First-principles data

Formula	Symmetry	Theory	Bulk modulus B0 [GPa]	experimental value
Nb10S18F3	P3m1	r2SCAN+rVV10	31	-
CaPrGe3	Cmcm	r2SCAN	60	-
GaGeO3	P-31m	r2SCAN	137	-
Ba3Ta2O8	R-3m	r2SCAN	75	-
ordered ScSe0.5S0.5	R-3m	LDA	106	-
Zn2Sn3Ta2O13	P-1	r2SCAN	186	-
Nb2N3	Pnma	r2SCAN	300	bulk modulus = 300 GPa (compression in a diamond anvil cell)
Sc2Zr6C7	Fm-3m	r2SCAN	192	-
tetragonal scheelite BiVO4	-	r2SCAN	138	BiVO4 (C2/c): bulk modulus = 150 GPa
CsBiHf2S6	C2/m	r2SCAN+rVV10	26	-
Sc5As2Se	P4/nmm	r2SCAN	87	-
Y3W2SbO12	Pc	r2SCAN	134	-
CaLaHgAuO4	P2/m	r2SCAN	85	-
AlSi4C4N	Pmn21	r2SCAN	224	-
Ho4PtTl	F-43m	r2SCAN	69	-
gamma-LiFeO2	-	r2SCAN+U	140	LiFeO2 (disordered rock salt, Fm-3m): bulk modulus = 152.8 GPa (300 K, synchrotron powder XRD)
Co8NiCu6	P-3m1	r2SCAN	191	-
La2OTe2	C2/m	r2SCAN	40	-
KCa2Ta3O10	P21/c	r2SCAN	87	-
Sc16Ni3Pd5	R3m	r2SCAN	92	-
Ta2O3	P4/mmm	r2SCAN	221	-
AcNbO4	P2/c	PBEsol	136	-
Ta2Ga2C	P63/mmc	r2SCAN+rVV10	173	-
LiCdZn7GaSe8S2	P2/m	r2SCAN+rVV10	49	-
ScAs	P63/mmc	PBEsol	92	-
KZr6AlSi9Te2	P-4m2	r2SCAN+rVV10	93	-
Sc2SiSb	Cmcm	PBEsol	83	-
Cs4Ta2Ni3Zn2As7	P-4m2	r2SCAN+rVV10	36	-
G-phase Zr6Ni16Ge7	-	r2SCAN	190	-
BaCd4Al12S21	Fmm2	r2SCAN	37	-
NaCa11Sb6	P4/nmm	r2SCAN+rVV10	35	-
RbAt	Pm-3m	r2SCAN+rVV10	14	-